Calculated properties

PBEsol predicts that monoclinic GaInAsSb (Pm, #6) has a minimum first-shell coordination distance d_min of As of 2.452 Å and a longest As–neighbour distance in the first coordination sphere of 2.648 Å.

r2SCAN gives PtPd3CuAl3 (P4mm) (remark: doubtful: it includes the strain energy of another functional's geometry) a formation energy per atom of -0.8 eV/atom.

MACE-MPA-0 (machine-learned potential) gives Cu3Au-type Cu3Pd a formation energy per atom of -0.1 eV/atom.

HSE06@PBE gives Al2PAs (R3m) a calculated minimum direct band gap of 2.883 eV.

r2SCAN gives rhombohedral B13N2 (R-3m, #166) (pressurized to 8 GPa) a length of lattice vector a of 5.428 Å, a length of lattice vector c of 12.25 Å, a ρ of 2.686 g/cm3, a mean nearest-neighbour (NN) spacing of 1.581 Å, a minimum first-shell coordination distance d_min of N of 1.411 Å and a longest N–neighbour distance in the first coordination sphere of 1.551 Å. In the lab, B13N2 (R-3m) at ambient pressure shows a = 5.458, c = 12.253 Å (polycrystal, X-ray diffraction) and a density of 2.666 g/cm³.

HSE06 predicts that monoclinic tungsten trioxide (P21/c, #14) has a calculated minimum direct band gap of 2.557 eV. As measured, WO3 (monoclinic, P21/c) has a band gap of 2.8 eV.

LDA gives rhombohedral indium gallium arsenide InGaAs2 (R-3m, #166) (same cell size and shape as InGaTe2) a density of states within about 0.2 eV of the Fermi energy of 0.755 states/eV per atom and an avg. Fermi velocity vF of 6.368 10⁵ m/s.

rev-vdW-DF2 gives Ge2SbGaTe5 (P3m1) (-0.8% biaxial strain in the (0001) plane) a calculated band gap of 0.0 eV.

optB86b-vdW predicts that tetragonal CsRb intermetallic (P4/mmm, #123) (-1.2% (001) biaxial strain) has a calculated band gap of 0.0 eV.

PET-OMAD-S (machine-learned potential) gives tetragonal tungsten molybdenum nitride WMo3N2 (P-4m2, #115) (33% unlike-species pairs, P-4m2 ordering) a mean atomic volume of 12 Å3/atom.

LDA gives an atomically thin sheet of GaIn3Se3S (strained +1.5% along both in-plane axes) a CBM depth below vacuum of 4.6 eV.

PET-OMat-S (machine-learned potential) gives Sc3Y2N5 (R-3m) a bulk modulus B0 of 173 GPa.

vdW-DF-C09 gives orthorhombic TiTaAl4 intermetallic (Amm2, #38) (remark: doubtful: it includes the strain energy of another functional's geometry) a formation energy per atom of -0.3 eV/atom.

TPSS gives trigonal LiAuSn2 intermetallic (P-3m1, #164) (-0.5% strain applied along the [0001] axis) a density of states within about 0.2 eV of the Fermi energy of 0.354 states/eV per atom, an avg. Fermi velocity vF of 9.786 10⁵ m/s, an E(ε) − E(0) of 0.053 meV/atom and a uniaxial tensile stress (negative in compression) of -0.260 GPa.

PBEsol predicts that tetragonal WTeO6 (P4cc, #103) has a mean atomic volume of 13 Å3/atom.

LDA gives cubic zinc cadmium telluride ZnCd3Te4 (P-43m, #215) (-2.4% strain applied along the [110] axis) a mean atomic volume of 31 Å3/atom.

PBE0 gives TiSiO4 (Cmmm) (+2% uniaxial strain along [001], other dimensions held) a calculated minimum direct band gap of 3.340 eV.

PBE+D3 predicts that trigonal Ga4SeS3 (P3m1, #156) has a hole eff. mass (directional harmonic avg.) of 0.349 m0.

WC gives cubic NiFe intermetallic (Pm-3m, #221) (remark: doubtful: it includes the strain energy of another functional's geometry) a relative energy E_rel vs. the CuPt-type polymorph of 91.82 meV/atom.

PBE gives tetragonal ZrHfSi2O8 (I-4m2, #119) (sheared by +6.75% between the [110] and [001] axes) (remark: doubtful) an effective mass of electrons of 2.19 m0.

MS2 gives L10 CuNi (P4/mmm, #123) (remark: doubtful) a density of states within about 0.2 eV of the Fermi energy of 1.000 states/eV per atom.

HSE06@PBE predicts that orthorhombic barium aluminum zirconium oxide BaAl2ZrO6 (Imm2, #44) has a calculated minimum direct band gap of 5.249 eV.

PBE gives rock salt lutetium monotelluride (Fm-3m, #225) a mean atomic volume of 28 Å3/atom. In experiments on it, the volume is 26.48 Å³/atom (diffraction).

r2SCAN gives trigonal ZrSiC2 (P3m1, #156) (remark: doubtful: it includes the strain energy of another functional's geometry) a formation energy per atom of -0.2 eV/atom.